Calculations on the AlGaNAs (100) surface in Pmn2₁ (film 3.5 angstroms in thickness) with HSE06 hybrid DFT yield a calculated E_g (direct) of 3.026 eV.
With DFT-LDA, we obtain for Al3B2As5 in R3m a calculated E_g (direct) of 0.471 eV.
With HSE06 hybrid DFT, we obtain for the CdO (0001) surface in P6₃/m (film 5.6 angstroms in thickness) a calculated E_g (direct) of 2.560 eV. As measured, bulk CdO (cubic, Fm-3m) has a smallest direct gap of 2.27 eV.
With r2SCAN+rVV10, we obtain for an atomically thin sheet of GeTe in P3m1 (2-layer stack) a calculated E_g (direct) of 1.790 eV.
Calculations on the NiHfGe (110) surface in F4̄3m (film 12.3 angstroms in thickness) with HSE03 yield a calculated E_g (direct) of 0.536 eV.
Calculations on the (0001) surface of Y4Zr3O12 in R-3 (8.8 Å film) with DFT-LDA yield a calculated E_g (direct) of 4.394 eV.
Calculations on the Cu₂TlKCl₄ (010) surface in I222 (film 11.0 angstroms in thickness) with WC yield a calculated E_g (direct) of 2.927 eV.
Calculations on Ta2Ir2AlSb in I-42d with HSEsol yield a calculated E_g (direct) of 1.215 eV and a hole effective mass (harmonic mean over directions) of 0.553 mₑ.
Calculations on an atomically thin sheet of Ga₂In₆TeSe₇ in Cm (1-layer) with HSE12 yield a calculated E_g (direct) of 2.639 eV.
With r2SCAN meta-GGA, we obtain for the HgCdSeTe (010) surface in Pmc2₁ (film 7.7 angstroms in thickness) a calculated E_g (direct) of 1.208 eV.
With DFT (PBEsol), we obtain for the KHS (112̄0) surface in R3m (film 12.3 angstroms in thickness) (remark: doubtful: this method may have relaxed the cell to another structure than the given one) a calculated E_g (direct) of 3.161 eV.
With HSE06 hybrid DFT, we obtain for the ordered In₀.₆Al₀.₄Sb (112̄0) surface in R3m (film 4.5 angstroms in thickness) a calculated E_g (direct) of 1.945 eV.
Calculations on Zr₂N₂O in C2/m with HSE12s yield a calculated E_g (direct) of 3.240 eV.
Calculations on the ordered InP₀.₆Sb₀.₄ (100) surface in C2 (film 19.4 angstroms in thickness) with HSE06 hybrid DFT yield a calculated E_g (direct) of 1.301 eV.
Calculations on NaBH₃ in P1̄ with r2SCAN+D3(BJ) yield a calculated E_g (direct) of 5.423 eV.
Calculations on MoCo₂Si₃ in R3m with HSE06 hybrid DFT yield a calculated E_g (direct) of 1.462 eV.
With HSE12s, we obtain for CuLaBaS₃ in P2₁/m a calculated E_g (direct) of 1.807 eV.
Calculations on the (001) surface of RhAsS in P213 (14.4 Å film) with HSE06 hybrid DFT yield a calculated E_g (direct) of 0.979 eV.
With sX-LDA, we obtain for the SnCdPbS₃ (112̄0) surface in P3m1 (film 4.0 angstroms in thickness) a calculated E_g (direct) of 2.353 eV.
With HISS, we obtain for the (001) surface of Rh2MoO6 in P42/mnm (13.5 Å film) (remark: doubtful) a calculated E_g (direct) of 1.171 eV.
With r2SCAN meta-GGA, we obtain for AgLiC₂ in P6̄m2 a calculated E_g (direct) of 2.490 eV.
Calculations on ZrS₂I₂ in P1̄ with HSE06+D3 yield a calculated E_g (direct) of 2.192 eV.
Calculations on the AuLiS₂ (110) surface in C2/m (film 12.6 angstroms in thickness) with HSEsol yield a calculated E_g (direct) of 1.491 eV.
Calculations on the BiYO₃ (0001) surface in R3̄ (film 14.8 angstroms in thickness) with HSE06 hybrid DFT yield a calculated E_g (direct) of 3.779 eV. In the lab, BiYO3 (defective fluorite-type cubic, Fm-3m) shows a smallest direct gap of 3.6 eV (film, spectroscopic ellipsometry and optical transmission).